With DFT-PBE, we obtain for the Cd$_2$SeTe (11$\bar{2}$0) surface [P3m1, #156] (4.5 Å film) a surface energy γ of 0.2 J/m2.

Calculations on the neutral V_Co defect in layered lithium cobalt oxide [R-3m] (28 atoms/cell) with PBE0 yield a calculated max. energy gap near E$_F$ of 2.029 eV, a calculated gap between the highest occupied and lowest unoccupied levels of 1.402 eV, a net μ$_{spin}$ per cell of 3 μB and a largest local magnetic moment (spin contribution) of 0.288 μB.

With WC, we obtain for Zn substituting for Ni in Ni [Fm-3m] (1 in 27) an electronic DOS in a window of about ±0.4 eV centered on the Fermi energy of 1.499 states/eV per atom, a spin polarization near the Fermi level of -67.94 %, a net μ$_{spin}$ per cell of 16.14 μB and a largest local magnetic moment (spin contribution) of 0.707 μB.

Calculations on the RhRu$_2$ (0001) surface [P$\bar{3}$m1, #164] (13.2 Å film) with DFT (LDA) yield an electronic DOS in a window of about ±0.2 eV centered on the Fermi energy of 1.296 states/eV per atom.

With HSEsol, we obtain for the $\mathrm{v_{Se}}^{0}$ defect (site 1 of 5) in a sheet of Sn$_3$SSe$_5$ (27-atom cell) (remark: doubtful) an E$_{vac}$ − E$_{CBM}$ of 4.9 eV.

Calculations on In$_3$Sn$_2$ [C2/m, #12] with DFT-PBE yield a formation energy of 0.0 eV atom⁻¹.

Calculations on the NiCu$_5$ (110) surface [C2/m, #12] (9.8 Å film) with DFT-PBE yield an electron work function of 4.5 eV.

Calculations on the VCr$_2$O$_6$ (001) surface [P4$_2$/mnm, #136] (8.6 Å film) with rSCAN yield a largest local magnetic moment (spin contribution) of 2.427 μB.

In the lab, bulk CdO (Fm-3m) shows a smallest direct gap of 2.28 eV (100 K, thermoreflectance). Calculations on the CdO (001) surface [Fm$\bar{3}$m, #225] (11.8 Å film) with hybrid DFT (HSE06) yield a calculated minimum direct band gap of 2.339 eV.

With DFT-PBEsol, we obtain for the $\mathrm{Te_{As}}$ defect (site 3 of 3) in Al$_6$PAs$_3$Sb$_2$ [P1, #1] (1 in 9) (remark: doubtful: it includes the strain energy of another functional's geometry) a substitution energy E$_{sub}$ of 0.9 eV.

With DFT-PBE, we obtain for the PbSiGe$_2$ (11$\bar{2}$0) surface [R3m, #160] (4.2 Å film) an ionisation energy of 4.5 eV.

Calculations on Sn substituting for Sb in CsHgSb [P63/mmc] (25% Sn) with revPBE (remark: doubtful) yield a net μ$_{spin}$ per cell of 0.443 μB and a largest local magnetic moment (spin contribution) of 0.380 μB.

With PET-OMAD-S (machine-learned potential), we obtain for MgZn$_3$Se$_4$ [P$\bar{4}$3m, #215] a B$_0$ of 57 GPa.

With PBEsol+U, we obtain for Cu$_4$IBr$_3$ [P$\bar{4}$3m, #215] a m$_e$* of 0.19 m₀.

Calculations on Bi$_2$Sb$_2$S$_3$TeSe$_2$ [Cm, #8] with PBE+D3(BJ) yield a mass density of 6.598 g cm⁻³, a ⟨d$_{NN}$⟩ of 2.659 angstrom, an a of 14.77 angstrom, a b lattice parameter of 3.973 angstrom, a c-axis length of 8.968 angstrom and a ∠(a, c) of the conventional cell of 93.86 degrees.

With PBE+D3, we obtain for the $\mathrm{Bi_{Mg}}$ defect (site 2 of 2) in Mg$_2$CdZn$_3$S$_6$ [P3m1, #156] (1 in 6) a calculated max. energy gap near E$_F$ of 1.164 eV and a calculated gap between the highest occupied and lowest unoccupied levels of 0.000 eV.

Calculations on Zn$_3$CdS$_3$Se [Cm, #8] with Stillinger-Weber (force field) yield a G$_{Hill}$ of 36.06 GPa, a Young's modulus E in the Hill approximation of 93.96 GPa, a maximum zone-centre vibrational frequency of the computational cell of 450.2 cm⁻¹ and an energy relative to the composition-weighted average of Zn$_4$S$_3$Se and Cd$_4$S$_3$Se in their Cm forms of 14.34 meV atom⁻¹.

With PET-OMAD-S (machine-learned potential), we obtain for the $\mathrm{P_{S}}$ defect (site 2 of 3) in Cd$_4$Zn$_2$S$_3$Se$_3$ [P3m1, #156] (1 in 9) a substitution energy E$_{sub}$ of 2.0 eV.

Calculations on the W$_2$Si$_3$Ge (010) surface [Amm2, #38] (9.1 Å film) with r2SCAN+rVV10 yield an electron work function of 4.4 eV.

Calculations on a nanosheet of BiAsSeTe$_2$ [R3m, #160] (3 layers) with HSE06@PBE (remark: doubtful) yield an E$_{vac}$ − E$_{CBM}$ of 4.5 eV.

With DFT (LDA), we obtain for the α-quartz GeO$_2$ (0001) surface [P3$_1$21, #152] (5.8 Å film) (remark: doubtful: it includes the strain energy of another functional's geometry) a surface energy γ of 1.9 J/m2.

Calculations on a nanosheet of BaCa$_3$Bi$_4$S$_8$F$_4$ with DFT (r2SCAN) (remark: doubtful) yield an E$_{vac}$ − E$_{CBM}$ of 4.3 eV.

Calculations on Ge$_2$Sb$_4$SeTe$_7$ [Cm, #8] with hybrid DFT (HSE06) (remark: doubtful: the step to a band edge, which was taken from another method's bands, may not hold here) yield a calculated band-gap energy of 0.4 eV.

Calculations on the $\mathrm{S_{N}}$ defect (site 2 of 2) in delta-MoN [P6$_3$mc, #186] (12.5% S) with DFT-PBE yield an electronic DOS in a window of about ±0.4 eV centered on the Fermi energy of 0.436 states/eV per atom.

Calculations on the WZ GaAs (10$\bar{1}$0) surface (10.6 Å film) with DFT-PBE yield a ⟨d$_{NN}$⟩ of 2.462 angstrom, a film thickness (nucleus to nucleus) of 8.763 angstrom and a smallest interatomic separation of 2.404 angstrom.

Calculations on the $\mathrm{Ta_{Mo}}$ defect (site 1 of 2) in WMoSi$_4$ [P2, #3] (1 in 6) with DFT-PBEsol yield an a of 6.571 angstrom, a b lattice parameter of 4.606 angstrom, a c-axis length of 7.968 angstrom, an average distance from the dopant site to its 10 nearest neighbors of 2.630 angstrom and a relative change in mean atomic volume of 0.630 %.

Calculations on Bi substituting for Sn (site 2 of 2) in PdAuSn8 [C2] (1 in 24) with DFT (r2SCAN) yield an electronic DOS in a window of about ±0.4 eV centered on the Fermi energy of 0.390 states/eV per atom.

With DFT-PBEsol, we obtain for clinopyroxene CaFeSi$_2$O$_6$ a largest local magnetic moment (spin contribution) of 3.588 μB.

Calculations on the PbSn$_4$Te$_5$ (110) surface [I4/mmm, #139] (9.7 Å film) with hybrid DFT (HSE06) yield a calculated minimum direct band gap of 0.780 eV.

With DFT-PBEsol, we obtain for the GeSc$_2$Se$_2$Te$_2$ (100) surface [Imm2, #44] (8.4 Å film) an E$_{vac}$ − E$_{CBM}$ of 4.1 eV.

Calculations on Sr$_4$Te$_3$Se [Pm$\bar{3}$m, #221] with rSCAN (remark: doubtful: it includes the strain energy of another functional's geometry) yield an energy relative to the composition-weighted average of SrTe and SrSe in their Fm$\bar{3}$m forms of 30.08 meV atom⁻¹.

Calculations on substitutional vanadium on the Ti site in TiMo$_3$Al$_3$ [R3, #146] (1 in 5) with MACE-MPA-0 (machine-learned potential) yield a substitution energy E$_{sub}$ of 0.1 eV.